First-principles data

With PBEsol, we obtain for AgCuGa2O4 in P-6m2 (at 1.5 GPa) (remark: without LO-TO splitting) a highest Γ-point phonon frequency of 734 cm-1.
With r2SCAN, we obtain for MgTiRhIn in F-43m (remark: without LO-TO splitting) a highest Γ-point phonon frequency of 313 cm-1.
Calculations on Al4Se3O2 in C2/m with PET-MAD-S 1.6 (machine-learned potential) (remark: without LO-TO splitting) yield a highest Γ-point phonon frequency of 635 cm-1.
With HSE06, we obtain for SrSWO6 in P3, #143 (remark: without LO-TO splitting) a highest Γ-point phonon frequency of 1039 cm-1.
With PET-MAD-S 1.6 (machine-learned potential), we obtain for CaZnSn in F-43m (remark: without LO-TO splitting) a highest Γ-point phonon frequency of 198 cm-1.
With PET-OMat-S+D3(BJ) (machine-learned potential), we obtain for chalcopyrite MgGeAs2 (remark: without LO-TO splitting) a highest Γ-point phonon frequency of 296 cm-1.
Calculations on Mo3SnS6Se2 in P3m1 with rVV10 (remark: without LO-TO splitting) yield a highest Γ-point phonon frequency of 414 cm-1.
Calculations on antiperovskite Ca3SnO (uniaxial ε_[111] = -4.5%, ε⊥ = 0) with rev-vdW-DF2 (remark: without LO-TO splitting) yield a highest Γ-point phonon frequency of 359 cm-1.
With HSE06, we obtain for Mg3PtAl3Ge2 in P-62m (remark: without LO-TO splitting) a highest Γ-point phonon frequency of 342 cm-1.
With r2SCAN, we obtain for InAl3P2As2 in R3m, #160 ((0001) biaxial strain, ε = +1%) (remark: without LO-TO splitting) a highest Γ-point phonon frequency of 450 cm-1.
Calculations on In6PAs4Sb in P3m1, #156 with r2SCAN (remark: without LO-TO splitting) yield a highest Γ-point phonon frequency of 310 cm-1.
With GFN1-xTB (tight binding), we obtain for zinc-blende SiGe in F-43m (+2.4% biaxial strain in the (110) plane) (remark: without LO-TO splitting) a highest Γ-point phonon frequency of 322 cm-1. In experiments on Si0.5Ge0.5 (diamond-type random alloy, Fd-3m), the highest zone-centre phonon is 490 cm⁻¹ (film, 300 K, Raman scattering).
Calculations on SnPbGe3Si3 in Pm, #6 (under biaxial strain of +1.6% in the (001) plane, other dimensions fixed) with SevenNet-0 (machine-learned potential) (remark: without LO-TO splitting) yield a highest Γ-point phonon frequency of 326 cm-1.
With vdW-DF3-opt2, we obtain for Au2HgSiTe4 in I-42m, #121 (remark: without LO-TO splitting) a highest Γ-point phonon frequency of 316 cm-1.
Calculations on Ba2CaH6 in Fm-3m, #225 with HSE06 (remark: without LO-TO splitting) yield a highest Γ-point phonon frequency of 1204 cm-1.
Calculations on Mg2SnGeN4 in Pmn21, #31 with r2SCAN (remark: without LO-TO splitting) yield a highest Γ-point phonon frequency of 729 cm-1.
Calculations on MnFe2Rh in I4/mmm, #139 with MACE-MPA-0 (machine-learned potential) (remark: without LO-TO splitting) yield a highest Γ-point phonon frequency of 206 cm-1.
Calculations on Y6MoO12 in R-3, #148 (+1.5% uniaxial deformation along [11-20]) with r2SCAN (remark: without LO-TO splitting) yield a highest Γ-point phonon frequency of 760 cm-1.
Calculations on AgMg2GaO4 in I-42m, #121 with SOGGA (remark: without LO-TO splitting) yield a highest Γ-point phonon frequency of 631 cm-1.
With r2SCAN, we obtain for Mg4Si3GeN8 in P1, #1 (+1.2% uniaxial deformation along [010]) (remark: without LO-TO splitting) a highest Γ-point phonon frequency of 936 cm-1.
Calculations on Mn3Ni in Pm-3m, #221 with PET-OMAD-S (machine-learned potential) (remark: without LO-TO splitting) yield a highest Γ-point phonon frequency of 266 cm-1.
Calculations on Li4HF3 in Pm-3m, #221 (shear strain of +2.25% between the [110] and [001] directions) with r2SCAN (remark: without LO-TO splitting) yield a highest Γ-point phonon frequency of 990 cm-1.
Calculations on tetragonal PbTiO3 ((100) biaxial strain, ε = +3%) with PBEsol (remark: without LO-TO splitting) yield a highest Γ-point phonon frequency of 716 cm-1. When unstrained PbTiO3 (tetragonal, P4mm) is measured, the highest zone-centre phonon is 794 cm⁻¹ (single crystal, A1(LO3) mode, Raman).
Calculations on Rb2SeBr4 in I4/mmm, #139 with PBEsol (remark: without LO-TO splitting) yield a highest Γ-point phonon frequency of 180 cm-1.